DFT results

At the r2SCAN meta-GGA level, Al2TaVN4 (space group Pmmn) shows a density ρ of 7.98 g/cm^3, an energy relative to competing phases of 117 meV per atom and a cohesive energy per atom of 6.25 eV/atom.

At the r2SCAN+rVV10 level, KNbTe2 (space group P63/mmc) shows a density ρ of 5.76 g/cm^3, an energy relative to competing phases of 44 meV per atom and a cohesive energy per atom of 3.96 eV/atom.

According to r2SCAN meta-GGA, CoV3N4 (cobalt vanadium nitride) (space group P63/mmc) (remark: the magnetic order is undecided) has a maximum local moment m_max of 1.88 μ_B, a μ_0M of 0.34 T, an absolute spin polarisation at the Fermi level of 45 % and an energy gain of the FM state over the most stable alternative spin configuration of 2 meV per magnetic atom.

At the r2SCAN+rVV10 level, ScInSe2 (space group R-3m) shows a density ρ of 4.87 g/cm^3, an energy relative to competing phases of 200 meV per atom, a cohesive energy per atom of 4.27 eV/atom and a Fermi-level density of states of 0.40 per eV per atom.

According to r2SCAN meta-GGA, Co3GaSn2 (space group P6/mmm) has a maximum local moment m_max of 1.18 μ_B, a μ_0M of 0.00 T, an absolute spin polarisation at the Fermi level of 0.00 % and an energy gain of the FM state over the most stable alternative spin configuration of -28 meV per magnetic atom.

According to r2SCAN meta-GGA, V6Ni16Si7 G-phase has a total magnetic moment per atom of 0.12 μB/atom.

At the r2SCAN+rVV10 level, Li2ZnSiSe4 (space group I-42m) shows a total magnetic moment per atom of 0.00 μB/atom.

According to r2SCAN meta-GGA, Mg6Ir2O9 (space group P-31m) has a total magnetic moment per atom of 0.00 μB/atom.

According to DFT (PBEsol), Ti9VB2Sb6 (space group P312) has an average volume per atom of 16.1 Å³ per atom.

Experiment gives Fe3Al2Si3 (P-1) a band gap of 0.18 eV (polycrystal, Arrhenius plot of resistivity). At the HSE06 hybrid DFT level, Fe3Al2Si3 (iron aluminum silicide) (space group P-1) shows a theoretical E_g^dir of 1.16 eV.

At the r2SCAN meta-GGA level, PtIn3 (space group Cmcm) shows a modulus of elasticity in shear of 33 GPa and an E-modulus of 88 GPa.

According to r2SCAN meta-GGA, the (1 1 0) surface of HfGe (hafnium germanide) (space group Pnma) has a work function of 3.74 eV.